Simulation summary

| formula | space group | observed | theory | volume [Å³ per atom] |
|---|---|---|---|---|
| Ni2Al4Se | R-3m, #166 | - | r²SCAN | 16.6 |
| Hf12Pb5B6Bi4 | P-62m, #189 | - | r²SCAN | 21.6 |
| Lu6Zr13N20 | R-3m, #166 | - | r²SCAN | 12.5 |
| Hg4Ti8N7 | P-3m1 | - | r²SCAN | 12.6 |
| Lu4Te5 | I4/m, #87 | - | r²SCAN | 29.9 |
| AgMo2(PO4)3 | C2/c, #15 | - | r2SCAN+rVV10 | 13.4 |
| NiZnAl2 | Fm-3m, #225 | - | r²SCAN | 13.1 |
| KAlHfSiN4 | P21/m, #11 | - | r2SCAN+rVV10 | 12.1 |
| Na2Mg5B4N8 | C222, #21 | - | r²SCAN | 15.0 |
| MnThU3N8 | I4mm | - | r²SCAN | 12.6 |
| Ag14AuIn7Ga6O28 | P-1, #2 | - | r2SCANh | 13.5 |
| La2ThTe5 | Pnma, #62 | - | r²SCAN | 34.0 |
| MgSc2Se4 | R3m, #160 | - | r2SCAN+rVV10 | 24.8 |
| Zn2BeS3 | Cmc21 | - | HSE | 17.9 |
| Li2MgSiTe4 | I-4 | - | r²SCAN | 30.9 |
| BaPtGe | P-6m2, #187 | BaPtGe (P213): volume 25.59 Å³/atom (diffraction) | r²SCAN | 26.6 |
| Se2S7 | P31, #144 | - | r2SCAN+rVV10 | 28.4 |
| Sr8O7(O2) | R-3m | - | r²SCAN | 17.1 |
| MgCdS2 | R-3m | - | r²SCAN | 18.9 |
| Ti8O15 | C2/m, #12 | Ti8O15 (P-1): volume 10.51 Å³/atom (diffraction) | r²SCAN | 11.2 |
| Gd12Ga6Al10Hf3O48 | R-3, #148 | - | r²SCAN | 12.0 |
| SrAlSnN3 | Pmc21, #26 | - | HSE | 14.8 |
| Tl3In5S8 | Cc, #9 | - | r²SCAN | 28.3 |
| La6As2PF6 | P-31m | - | r²SCAN | 21.4 |
| In2GaAl14Sb17 | Cm, #8 | - | r2SCAN+rVV10 | 29.7 |
| Na5TaWSe8 | P-4 | - | r2SCAN+rVV10 | 27.1 |
| K3TlTiO2F4 | I4mm, #107 | - | r2SCAN+rVV10 | 16.2 |
| CuMg24Cd7O31F | Cm, #8 | - | r2SCANh | 12.7 |
| W2OsN | P-6m2, #187 | - | GGA-PBEsol | 12.4 |
| Zn2(NH2)F3 | Pmmn, #59 | - | HSE | 11.7 |
| BaSc8SnSb2Te7 | P2/m, #10 | - | r²SCAN | 29.3 |
| Cu2WO4 | C2, #5 | Cu2WO4 (P1): volume 12.58 Å³/atom (diffraction) | r²SCAN | 12.6 |